1. WNbSi2 (space group Immm): PET-OMat-S (machine-learned potential) heat of formation -0.04 eV per atom
2. mercury sulfide (HgS) (space group P6_3mc, hexagonal), relaxed from P63mc polymorph 1: DFT-HSE06 computed minimum direct band gap 0.433 eV; vs measured: HgS (P3121): band gap 2.0 eV (red form)
3. cobalt iron boride (CoFe3B4) (space group Pm, monoclinic): DFT-PBE electronic density of states near the Fermi level (within about 0.2 eV) 0.695 states/eV per atom, spin polarization near EF -71.73 %, highest spin moment of any atom 1.293 μB
4. VSe2, sheet, on the lattice of NbSe2: DFT-r2SCAN electron work function 5.54 eV
5. tin lead silicide (Sn2Pb3Si3) (space group Pm, monoclinic): DFT-PBE shortest center-to-vertex distance in the Si coordination polyhedron 2.370 Å, maximum distance from Si to its first-shell neighbors 2.776 Å
6. scandium tantalum oxide (ScTaO4) (space group Cmc2_1, orthorhombic): revTPSS computed energy gap 3.51 eV
7. Zr2SiN4 (space group Pm): HSE06@PBE computed energy gap 3.24 eV
8. barium strontium molybdenum oxide (BaSrMo2O6) (space group P4/mmm, tetragonal), +1% (110) biaxial strain: DFT-PBEsol (remark: doubtful) electronic density of states near the Fermi level (within about 0.2 eV) 0.359 states/eV per atom, elastic strain energy 2.522 meV atom⁻¹
9. AsVSe4 (space group P-6m2, hexagonal): PBE+D3(BJ) electronic density of states near the Fermi level (within about 0.2 eV) 0.345 states/eV per atom, spin polarization near EF -23.33 %, highest spin moment of any atom 0.930 μB
10. InGaAl2P4 (space group P-42m), -1.2% uniaxial strain along [001]: HSE06@PBE computed energy gap 2.26 eV
11. Mg-Al compound MgAl3 (space group Cmmm, orthorhombic): MEAM (force field) lowest ω_opt(Γ) (< 0 if imaginary) 134.2 1/cm
12. scandium indium gallium nitride (ScInGaN3) (space group C2/m, monoclinic): PET-OMat-S (machine-learned potential) lowest ω_opt(Γ) (< 0 if imaginary) -132.6 1/cm
13. ordered PbS0.5Se0.5 (space group C2/m, monoclinic): mBJ (remark: doubtful) electron band mass 0.20 mₑ
14. HfZrO4 (space group Pc): DFT-PBE shortest center-to-vertex distance in the Hf coordination polyhedron 2.044 Å, maximum distance from Hf to its first-shell neighbors 2.271 Å
15. YGaO3 (space group C2/m): DFT-PBEsol relative total energy (Pnma phase taken as zero) 148.1 meV atom⁻¹
16. Sn3Ge3Si2 (space group P3m1), +1% biaxial strain in the (11-20) plane, other dimensions held: DFT-r2SCAN electronic density of states near the Fermi level (within about 0.2 eV) 0.036 states/eV per atom
17. lithium tantalum niobium sulfide (Li2TaNbS6) (space group R-3, rhombohedral): DFT-PBEsol heat of formation -0.98 eV per atom
18. PbCdS2 (space group I4/mcm), on the lattice of PbHgS2: DFT-PBE direction-averaged hole mass mh (harmonic mean) 0.352 mₑ
19. ordered Si0.5Ge0.5 (space group P-6m2, hexagonal): Tersoff (force field) (remark: without LO-TO splitting) maximum zone-center phonon frequency (no LO-TO splitting) 507 1/cm; vs measured: Si0.5Ge0.5 (diamond-type random alloy, Fd-3m): highest zone-centre phonon 490 cm⁻¹ (film, 300 K, Raman scattering)
20. scandium telluride (ScTe) (space group P6_3/mmc, hexagonal), +1.5% [11-20] uniaxial strain: DFT-r2SCAN atomic volume 25.6 Å³/atom; vs measured: unstrained ScTe (P63/mmc): volume 24.71 Å³/atom (293 K, diffraction)
21. Pt2Ni2SiGe3 (space group Pm, monoclinic), +2.4% [010] uniaxial strain: PET-OMat-S (machine-learned potential) atomic volume 15.1 Å³/atom
22. gamma′-TaCo3: PET-OMat-S (machine-learned potential) G_Hill 119.8 GPa, Hill-averaged Young's modulus 305.3 GPa, C11 323.9 GPa, C12 176.2 GPa, C44 165.6 GPa
23. In2Ga2PSbAs2 (space group C2, monoclinic): PBEsol+D3 computed energy gap 0.00 eV
24. Co2Pd3Ni3Ge8 (space group Pm), -0.8% biaxial strain in the (100) plane: DFT-PBE atomic volume 14.6 Å³/atom
25. W2S3Te (space group P3m1), -2.4% uniaxial strain along [1-100]: PBE+D3(BJ) computed minimum direct band gap 1.263 eV
26. W3MoSe8 (space group Pmm2), +1% biaxial strain in the (010) plane: PBE+D3(BJ) atomic volume 20.1 Å³/atom
27. bismuth indium gallium sulfide (BiIn2GaS6) (space group R3, rhombohedral): HSE06@PBE computed minimum direct band gap 2.120 eV
28. gallium aluminum oxide (GaAlO3) (space group R32, rhombohedral), at 2.5 gigapascals: DFT-PBE lowest ω_opt(Γ) (< 0 if imaginary) 183.2 1/cm
29. magnesium cadmium mercury sulfide (MgCdHgS3) (space group P3m1, trigonal): DFT-PBEsol lowest ω_opt(Γ) (< 0 if imaginary) 29.37 1/cm
30. copper gallium aluminum oxide (Cu3Ga2AlO6) (space group C2/m, monoclinic): mBJ (remark: doubtful) direction-averaged hole mass mh (harmonic mean) 2.609 mₑ
31. Zr2CP (space group P4/mmm, tetragonal): DFT-PBEsol K0 179 GPa
32. ordered W0.5Mo0.5O3 (space group Fm-3m, cubic): PET-OMat-S (machine-learned potential) G_Hill 117.9 GPa, Hill-averaged Young's modulus 296.8 GPa, C11 538.0 GPa, C12 38.58 GPa, C44 67.54 GPa, Poisson's ratio (Voigt–Reuss–Hill average) 0.259